Simulation summary

| Formula | Space group | System | Method | Remark | Result | experimental value |
|---|---|---|---|---|---|---|
| (111) fluorite-type nickel disilicide surface | - | film 12.6 angstroms in thickness | WC | - | calculated Eg 0.00 eV | - |
| InGa3P4 (indium gallium phosphide) | Cm, monoclinic | - | GW (G0W0 from PBE) | - | calculated Eg 1.67 eV | - |
| Fe-Co-Ni compound FeCoNi | Imm2, orthorhombic | (100) surface, film 6.0 angstroms in thickness | MEAM (force field) | - | γ_surf 2.17 J m-2 | - |
| In2Al5As7 | I-4m2 | neutral As vacancy (site 2 of 4), 28-atom cell | PBEsol | doubtful | total magnetization of the cell 0.466 μ_B; maximum spin magnetic moment on a single atom 0.032 μ_B | - |
| beryllium chloride (BeCl2) | P-3m1, trigonal | 2D form, 3 monolayers | rev-vdW-DF2 | - | cleaving energy 0.27 J m-2 | - |
| Ge7Si3 | Cm, monoclinic | Ge_i^0 center, 30 atoms per supercell | PBEsol | - | displacement d_max of the most displaced host atom 1.471 Å | - |
| NbW2MoS8 (niobium tungsten molybdenum sulfide) | P3m1, trigonal | Mo_W^0 center (site 1 of 2), 36 atoms per supercell | PBE+D3(BJ) | doubtful | D(E) averaged from about 0.4 eV below to about 0.4 eV above EF 0.188 states/eV per atom | - |
| Cd2HgTe3 | I-4m2 | Bi substituting for Te (next to 4 Cd), 1 in 15 | r2SCANh | doubtful | total magnetization of the cell 1.004 μ_B | - |
| HfTaS2TeSe | - | sheet | PBE | - | ⟨dNN⟩ 2.576 Å; vertical distance between the top and bottom atoms 3.860 Å; unit-cell parameter a 7.198 Å; b-axis length 12.50 Å; mean bond length at the Se site for 3-fold coordination 2.647 Å; mean bond length at the Te site for 3-fold coordination 2.838 Å | - |
| SrCu2Sb2 (strontium copper antimonide) | P4/nmm, tetragonal | Sr_i^0 center, pure-element reservoirs, 30-atom supercell | PBEsol | - | E_f 2.99 eV | - |
| niobium pentoxide (Nb2O5) | Cm, monoclinic | - | r2SCAN | - | E_form -2.84 eV/atom | Nb2O5 (phase not stated): formation enthalpy -1905 kJ/mol (298 K) |
| HfZr3O8 (hafnium zirconium oxide) | Pmm2, orthorhombic | Nb_Zr center (site 2 of 2), substituted fraction x = 1/6 | PBE | - | calculated largest energy gap near the Fermi level 3.315 eV; calculated highest occupied to lowest unoccupied eigenvalue gap 0.000 eV | - |
| Cs2TeI6 | Fm-3m | (111) surface, 6.7 Å film | PET-OMat-S (machine-learned potential) | - | γ_surf 0.02 J m-2 | - |
| γ-gallium selenide | - | 2D form, 1 monolayer | PBE+D3(BJ) | - | calculated Eg^dir 2.164 eV | GaSe (R3m): band gap 2.3 eV (film, doped, 3 layers, 77 K, Scanning tunnelling spectroscopy) |
| ZnV2O6 | C2 | neutral O vacancy (site 2 of 3), 36-atom cell, from the pure elements | r2SCAN | doubtful: it includes the strain energy of another functional's geometry | E_f 3.82 eV | - |
| ZrMo2O8 | P-3m1 | sheet, 1 layer | LDA | - | IP 9.09 eV | - |
| B1 cadmium sulfide | - | - | PBEsol | - | cell volume per atom 19.7 Å^3/atom | CdS (F-43m): volume 24.81 Å³/atom (diffraction) |
| zinc-blende GaAs | F-43m | Cd substituting for Ga, 1 in 16 | PBEsol | doubtful: it includes the strain energy of another functional's geometry | ΔE_sub 1.02 eV | - |
| ZrNbN2 (zirconium niobium nitride) | P-6m2, hexagonal | (11-20) surface, film 9.2 angstroms in thickness | r2SCAN | - | γ_surf 2.48 J m-2 | - |
| MgCd2Se3 (magnesium cadmium selenide) | P3m1, trigonal | P_Se center (next to 4 Cd), substituted fraction x = 1/12 | r2SCAN | doubtful: the moment doesn't fit the electron count, so bands are partly filled on this k-mesh | total magnetization of the cell 0.777 μ_B; maximum spin magnetic moment on a single atom 0.185 μ_B | - |
| SnGe2S4O2 | P1, triclinic | - | MS2 | doubtful: it includes the strain energy of another functional's geometry | SnGe2O6–SnGe2S6 mixing energy (C2 endmembers as reference) 32.64 meV/atom | - |
| α-quartz silica | - | - | LDA | doubtful | directionally averaged hole effective mass (harmonic mean) 3.158 mₑ | - |
| NbMoAlC | P-6m2 | neutral Mo vacancy, 32-atom cell, from the pure elements | LAK | doubtful: it includes the strain energy of another functional's geometry | E_f 1.91 eV | - |
| TaW2MoS8 | P1 | - | PBE+D3(BJ) | - | mean bond length at the Ta site for 6-fold coordination 2.442 Å | - |